| Crystal | Space group | System | measured | Method | Remark | Mean atomic volume [Å³/atom] |
|---|---|---|---|---|---|---|
| SiC | Cmmm | +0.8% biaxial strain in the (001) plane | unstrained SiC (24-layer polytype, R3m): volume 10.37 Å³/atom (diffraction) | r2SCAN+D3(BJ) | - | 14.5 |
| NiAs-type SnCu | - | - | volume 19.33 Å³/atom (diffraction) | PET-OMAD-S (machine-learned potential) | - | 18.2 |
| ordered Ge0.5SiSn0.5C | P3m1 | - | - | r2SCAN+D3(BJ) | - | 15.4 |
| Ba2OsBiO6 | R-3 | at 1.5 GPa | - | SevenNet-l3i5+D3(BJ) (machine-learned potential) | not the ground state | 15.3 |
| BaCu2GeSe4 | I222 | -1.5% biaxial strain in the (001) plane | - | rev-vdW-DF2 | - | 26.1 |
| TaSi | Cmcm | - | - | DFT-HSE06 | - | 15.1 |
| In3BP3As | Amm2 | - | - | DFT-r2SCAN | - | 22.5 |
| KMg4Sb3 | P4/mmm | - | - | LC-ωPBE | - | 30.0 |
| Nb3In | Pm-3n | +0.5% biaxial strain in the (110) plane | unstrained Nb3In (Pm-3n): volume 18.64 Å³/atom (diffraction) | DFT (LDA) | - | 17.9 |
| ordered In0.25Ga0.75P0.5As0.5 | P3m1 | at 4 GPa | - | DFT-PBEsol | - | 21.6 |
| NaMoO2 | R-3m | - | - | DFT-PBEsol | - | 10.2 |
| Nb2TiSnS8 | P-1 | -1.5% uniaxial strain along [001] | - | HSE06+D3(BJ) | - | 19.1 |